{"formula": "orthorhombic Ba2In2O5", "case": "-1.2% axial strain in the [100] direction", "xc": "B3LYP", "theoretical band gap [eV]": 2.59, "measured": "Ba2In2O5 (Ima2): optical gap 2.94 eV (at an unstated temperature, by diffuse reflectance spectroscopy, on a polycrystal)"}
{"formula": "FeGa3", "sg": "P42/mnm", "xc": "DFT-r2SCAN", "theoretical band gap [eV]": 0.61}
{"formula": "K2ThSnS4", "sg": "P2/m", "case": "constrained to the Rb2ThSnS4 lattice", "xc": "DFT-PBEsol", "theoretical band gap [eV]": 1.43}
{"formula": "Sc2GaAlN4", "sg": "P4/mmm", "xc": "DFT-HSE06", "theoretical band gap [eV]": 1.53}
{"formula": "A15 Cr3Si", "case": "-2.4% (110) biaxial strain", "xc": "DFT-HSE06", "theoretical band gap [eV]": 0.00, "measured": "unstrained Cr3Si (A15, Pm-3n): band gap 0 eV (metallic, no gap)"}
{"formula": "Hf2GaBi3", "sg": "P-4m2", "xc": "WC", "theoretical band gap [eV]": 0.00}
{"formula": "Cd4SSe3", "sg": "Cm", "xc": "DFT-PBEsol", "theoretical band gap [eV]": 0.61}
{"formula": "InS", "sg": "R-3m", "xc": "optB88-vdW", "theoretical band gap [eV]": 0.66, "measured": "InS (β, orthorhombic, Pnnm): band gap 2.07 eV (indirect)"}
{"formula": "K2LiOCl", "sg": "P4/mmm", "xc": "DFT-HSE06", "theoretical band gap [eV]": 3.70}
{"formula": "Ge3P2As", "sg": "C2/m", "xc": "HSE12", "theoretical band gap [eV]": 0.00}
{"formula": "BaIn5", "sg": "P6/mmm", "xc": "LDA (VWN)", "theoretical band gap [eV]": 0.00}
{"formula": "Hg3ZnTe4", "sg": "Pm", "xc": "HISS", "theoretical band gap [eV]": 0.76}
{"formula": "2H-YCuO2", "sg": "P63/mmc", "case": "+1.6% biaxial strain in the (10-10) plane, other dimensions held", "xc": "DFT-HSE06", "theoretical band gap [eV]": 4.00, "measured": "unstrained YCuO2 (phase not stated): optical gap 3.5 eV"}
{"formula": "BiO2", "sg": "C2/c", "xc": "AM05", "theoretical band gap [eV]": 1.29, "measured": "optical gap 2.0 eV (monoclinic, powder, UV-Vis diffuse reflectance)"}
{"formula": "Sc2InAl2N5", "sg": "C2/m", "case": "-1% (001) biaxial strain", "xc": "DFT (LDA)", "theoretical band gap [eV]": 1.67}
{"formula": "CsGeH3", "sg": "R3m", "xc": "DD-r2SCANH", "theoretical band gap [eV]": 3.05}